Simulation summary

Compound	Space group	System	Method	Result	observed
orthorhombic NbSi<sub>6</sub>Ta<sub>2</sub>	C222	+4.5% shear strain between [100] and [001]	PBE	calculated band-gap energy 0.00 eV	-
tetragonal O<sub>6</sub>RuSr<sub>2</sub>Ta	P4/mmm	+1.6% biaxial strain in the (001) plane	WC	magnetization M 0.10 μB per atom	-
cubic sodium niobate	Pm-3m	-	PBEsol+SOC	calculated smallest valence-to-conduction band gap at the same k-point 2.276 eV	NaNbO3 (Pbcm): smallest direct gap 4.45 eV (295 K, spectroscopic ellipsometry)
LaYAl2O6	I-42m	at 1.5 GPa	SevenNet-l3i5+D3(BJ) (machine-learned potential)	V/N 10.5 Å^3/atom	-
hexagonal KO<sub>9</sub>W<sub>3</sub>	P6mm	-	LDA	calculated band-gap energy 0.00 eV	-
cubic Cd<sub>2</sub>Zr	Fd-3m	-	LDA (VWN)	near-Fermi-level density of states (DOS, window half-width ≈ 0.2 eV) 1.391 states/eV per atom	-
Ge3C2	Imm2	-	rev-vdW-DF2	largest C–ligand distance in the first coordination shell 1.949 Å	-
Zn3WS6	Fm-3m	-	PBE	V/N 21.4 Å^3/atom	-